Simulation summary

When In3AlSb3P in P3m1 is calculated with DFT (r2SCAN), the E_f is -0.23 eV/atom.

We ran mBEEF on HfTa3C3Si in R3m (remark: doubtful: it includes the strain energy of another functional's geometry) and found that its E_f is -0.58 eV/atom.

We ran DFT (r2SCAN) on NiPtCu6 in P4/nmm and found that its E_f is -0.06 eV/atom.

When LaPdSn2 in P4/nmm is calculated with DFT (PBEsol), the E_f is -0.71 eV/atom.

We ran MACE-MPA-0 (machine-learned potential) on CrRuIr2 in P4/mmm and found that its E_f is -0.15 eV/atom.

When xenotime-type lutetium orthoarsenate is calculated with DFT (r2SCAN), the E_f is -2.61 eV/atom.

When Mg2Pt2Ga3 in C2/m is calculated with DFT (r2SCAN), the E_f is -0.70 eV/atom.

When Hf4WSe5Te5 in P3m1 is calculated with rev-vdW-DF2, the E_f is -0.84 eV/atom.

When Ti8Pt in I4/mmm is calculated with DFT (PBEsol), the E_f is -0.21 eV/atom.

Measurements on CaTeO3 (phase not stated) find a formation enthalpy of -1123 kJ/mol. When CaTeO3 in P21/c is calculated with DFT (PBEsol), the E_f is -2.03 eV/atom.

When NiMo2Si2 in C2/m is calculated with DFT (PBEsol), the E_f is -0.42 eV/atom.

We ran DFT (r2SCAN) on Sc3PtMn2 in P4/mmm and found that its E_f is -0.51 eV/atom.

We ran DFT (PBEsol) on Ba4SrTe5 in R-3m and found that its E_f is -1.78 eV/atom.

When Sc2Ir3Sn2 in R3m is calculated with DFT (r2SCAN), the E_f is -0.85 eV/atom.

When SrMoF6 in Fm-3m is calculated with WC, the E_f is -3.09 eV/atom.

When Pb3Zn4S7 in Cm is calculated with WC (remark: doubtful: it includes the strain energy of another functional's geometry), the E_f is -0.56 eV/atom.

When Rh3ReAs4 in Pm is calculated with MS-PBEl, the E_f is -0.38 eV/atom.

We ran LAK on Po2As2Se in R-3m (remark: doubtful: it includes the strain energy of another functional's geometry) and found that its E_f is 0.15 eV/atom.

We ran SG4 on Cs4TlAs3 in Pmm2 (remark: doubtful: it includes the strain energy of another functional's geometry) and found that its E_f is -0.29 eV/atom.

We ran r2SCAN+D3(BJ) on Ta2BSe2 in R-3m and found that its E_f is -0.90 eV/atom.

We ran rVV10 on C5H5I3GaN in P2_1/c and found that its E_f is -0.32 eV/atom.

When KRb2Pb2Cl8 in P-1 is calculated with DFT (r2SCAN), the E_f is -1.62 eV/atom.

We ran DFT (r2SCAN) on CrNi6Ge in P4/mmm (remark: doubtful: it includes the strain energy of another functional's geometry) and found that its E_f is -0.09 eV/atom.

When NbMo5 in P-3m1 is calculated with PET-OMAD-S (machine-learned potential), the E_f is -0.05 eV/atom.

Experimentally, IrAl (Pm-3m) has a formation enthalpy of -185 kJ/mol, or -0.961 eV per atom (give or take 0.018, by direct synthesis calorimetry). When IrAl in P2_13 is calculated with rev-vdW-DF2 (remark: doubtful: it includes the strain energy of another functional's geometry), the E_f is -0.73 eV/atom.

When Hf4BC3 in Pm-3m is calculated with RPA@r2SCAN, the E_f is -0.86 eV/atom.

We ran DFT (LDA) on TaSi7C8 in P3m1 (remark: doubtful: it includes the strain energy of another functional's geometry) and found that its E_f is -0.15 eV/atom.

When MoPtAgAl in F-43m is calculated with hybrid DFT (HSE06), the E_f is 0.01 eV/atom.

We ran DFT (r2SCAN) on SrHfP2O8 in P-3m1 and found that its E_f is -3.14 eV/atom.

When barium aluminum niobate (Ba2AlNbO6) in Fm-3m is calculated with hybrid DFT (HSE06), the E_f is -3.09 eV/atom.

When TiMnCoGa in F-43m is calculated with DFT (r2SCAN) (remark: doubtful), the E_f is -0.33 eV/atom.

When Pb3Hg3S2Se4 in Cm is calculated with DFT (r2SCAN), the E_f is -0.36 eV/atom.